At the GGA-PBEsol level, Ti₃C [P3̄m1] shows a mass density of 4.65 g/cm3, an E_compound − E_competing phases of 52 meV atom⁻¹ and a density of states at the Fermi level of 0.61 per eV per atom.
According to r²SCAN, Ti₂Ta₂O₉ [C2/c] has a theoretical band gap of 2.75 eV.
According to r²SCAN, Ba₁₂TiO₈(O₂)₆ [P4/nmm] has a bulk modulus K of 82 GPa.
At the r²SCAN level, CrB₂ [I4₁/amd] shows a surface energy weighted by Wulff facet area fractions of 2.42 J/m², an area fraction of the dominant facet family in the Wulff shape of 45 %, a Wulff shape flatness of 1, a Wulff shape elongation of 1.22, a sphericity of the Wulff shape of 0.93 and an E_f of a 5 nm nanoparticle of -0.194 eV/atom.
At the r2SCAN+rVV10 level, KNdCl₄ [I4₁/amd] shows a mass density of 3.27 g/cm3.
According to HSE, PbNd₆O₄(PO₄)₄ [P1̄] (remark: 4f levels left out) has a theoretical minimum vertical gap between the valence and conduction bands of 5.61 eV.
According to GGA-PBEsol, ScHf₆TaGe₁₆ [C2] has a formation energy per atom of -0.53 eV/atom.
According to r²SCAN, SrAl2Te2SeS [R3m] has a volume of 31.4 Å^3/atom.
At the r2SCAN+U level, Ge₂V₂O₇ [C2/c] shows a total magnetic moment per atom of 0.00 μ_B/atom.
At the HSE level, K₂Li₃GaSe₄ [Ibam] shows a theoretical band gap of 3.22 eV.
At the r2SCAN+rVV10 level, Hg₂Cd₃O₄(OH)Cl [C2/m] shows a total magnetic moment per atom of 0.00 μ_B/atom.
According to r²SCAN, the Mn₂Rh₃Bi (1 0 2) surface [P4/nmm] has a specific surface energy of 1.45 J/m².
At the HSE level, Li₂In₂GeSe₆ [Cc] shows a theoretical band gap of 2.14 eV. Experiment gives it a band gap of 2.3 eV (powder).
At the r²SCAN level, the Cd₄Ta₂O₉ (0001) surface [P3̄c1] shows an ionization potential (IP) of 6.16 eV.
At the G0W0 from r2SCAN level, CsRbSe₂ [Pmc2₁] shows a quasi-particle gap from single-shot GW of 3.13 eV.
According to DD-r2SCANH with spin-orbit coupling, Ag₂₄OS₇Br₈ [P1̄] has a DD-r²SCANH direct–fundamental gap difference Eg,dir − Eg of 0.00 eV.
At the HSEsol level, Ba₆Lu₃MgHO₉Br₄ [Amm2] shows a formation energy per atom of -2.84 eV/atom.
At the r²SCAN level, NaZrPd₆ [I4/mmm] shows a mass density of 9.85 g/cm3, an atomization energy per atom of 4.37 eV/atom and a density of states at the Fermi level of 0.829 per eV per atom.
At the HSE level, ZnMo₂O₄ [Fd3̄m] shows a total magnetic moment per atom of 0.00 μ_B/atom.
According to r²SCAN, Pd₆Pt₃AsTe₁₇ [P3m1] has a formation energy per atom of -0.36 eV/atom.
According to r²SCAN, D0a NbNi₃ has a bulk modulus K of 231 GPa.
According to r²SCAN, TcAs [P2₁3] has a formation energy per atom of -0.22 eV/atom.
At the r2SCAN+rVV10 level, Ba₂InAsTe₂ [Pnma] shows a formation energy per atom of -1.42 eV/atom.
According to r²SCAN, CaAl2SiC3 [P63mc] has a bulk modulus K of 154 GPa.